Calculated properties

According to GGA-PBE, rock-salt ZrN in Fm-3m has an electronic density of states near the Fermi level (within about 0.2 eV) of 0.332 states/eV per atom, a mean magnitude of the group velocity on the Fermi surface of 10.29 10⁵ m/s, a G_VRH of 146.5 GPa, an E_VRH of 367.6 GPa, a stiffness matrix element C11 of 523.1 GPa and a stiffness matrix element C12 of 113.1 GPa. In the lab, it shows a shear modulus of 157 GPa (cubic rocksalt), a Young's modulus of 510 GPa (fcc), a C11 of 471 GPa (295 K, neutron scattering) and a C12 of 88 GPa (295 K, neutron scattering).

According to GGA-PBE, SnGeO2S2 in Cmmm (on the lattice of PbGeO2S2) has an electronic density of states near the Fermi level (within about 0.2 eV) of 0.393 states/eV per atom.

At the PBE+D3(BJ) level, rock-salt lanthanum monophosphide in #225 ((001)-plane biaxial strain: +3%) (remark: doubtful) shows an electronic density of states near the Fermi level (within about 0.2 eV) of 0.102 states/eV per atom.

According to GGA-PBEsol, Cd3B2Ge3C2 in #187 (P = 3 GPa) has an electronic density of states near the Fermi level (within about 0.2 eV) of 0.315 states/eV per atom.

According to GGA-PBEsol, AlSb in R-3m has an electronic density of states near the Fermi level (within about 0.2 eV) of 0.527 states/eV per atom and a mean magnitude of the group velocity on the Fermi surface of 13.40 10⁵ m/s.

At the GGA-PBEsol level, Ge3C in #115 (remark: doubtful) shows an electronic density of states near the Fermi level (within about 0.2 eV) of 0.074 states/eV per atom.

At the GGA-PBE level, Cu2MgO3 in #44 shows an electronic density of states near the Fermi level (within about 0.2 eV) of 0.794 states/eV per atom and a max. atomic spin moment ms of 0.530 Bohr magnetons. Experiment gives Cu2MgO3 (Pmmn) an ordered moment of 0.32 μB (for Cu).

At the GGA-PBE level, Co2PdNi in Pmmm shows an electronic density of states near the Fermi level (within about 0.2 eV) of 1.220 states/eV per atom, a mean magnitude of the group velocity on the Fermi surface of 2.620 10⁵ m/s, a spin polarization near EF of -77.07 %, a max. atomic spin moment ms of 1.838 Bohr magnetons, an intraband plasma frequency ωp (isotropic average) of 6.061 eV and a direction-averaged resistivity scaling figure of merit (ρ0λ) of 6.936 10⁻¹⁶ Ω m².

According to WC, tin monoarsenide in #225 (using the SnSb cell parameters) has an electronic density of states near the Fermi level (within about 0.2 eV) of 0.473 states/eV per atom and a mean magnitude of the group velocity on the Fermi surface of 11.36 10⁵ m/s.

At the GGA-PBE level, SnSSe in #187 shows an electronic density of states near the Fermi level (within about 0.2 eV) of 0.425 states/eV per atom.

At the GGA-PBE level, Co3Ag3Sn2 in Pmm2 (-2% biaxial strain in the (100) plane) shows an electronic density of states near the Fermi level (within about 0.2 eV) of 1.055 states/eV per atom, a spin polarization near EF of -61.39 %, an E(ε) − E(0) of 4.326 meV atom⁻¹ and a half-trace of the in-plane stress tensor (compression negative) of -2.164 GPa.

According to optB88-vdW, NbTiN2 in #187 (uniaxial [0001] strain of +3%) has an electronic density of states near the Fermi level (within about 0.2 eV) of 0.456 states/eV per atom, a mean magnitude of the group velocity on the Fermi surface of 3.395 10⁵ m/s, an E(ε) − E(0) of 15.86 meV atom⁻¹ and a uniaxial stress σ (positive in tension) of 16.63 GPa.

According to LAK, Ni2CoFe in #216 has an electronic density of states near the Fermi level (within about 0.2 eV) of 1.004 states/eV per atom, a mean magnitude of the group velocity on the Fermi surface of 2.858 10⁵ m/s, a spin polarization near EF of -74.74 % and a max. atomic spin moment ms of 3.093 Bohr magnetons.

According to GGA-PBE, Pb3Ca in #221 (remark: doubtful) has an electronic density of states near the Fermi level (within about 0.2 eV) of 0.383 states/eV per atom and a mean magnitude of the group velocity on the Fermi surface of 4.858 10⁵ m/s.

At the LDA level, Ta3ZrSi4 in #25 (remark: doubtful: it relaxed to a cell whose proportions differ from the given one's by over 8%) shows an electronic density of states near the Fermi level (within about 0.2 eV) of 0.440 states/eV per atom.

According to PW91, BiAg2PO6 in #146 (uniaxial [0001] strain of +2.4%, laterally clamped) (remark: doubtful) has an electronic density of states near the Fermi level (within about 0.2 eV) of 0.165 states/eV per atom.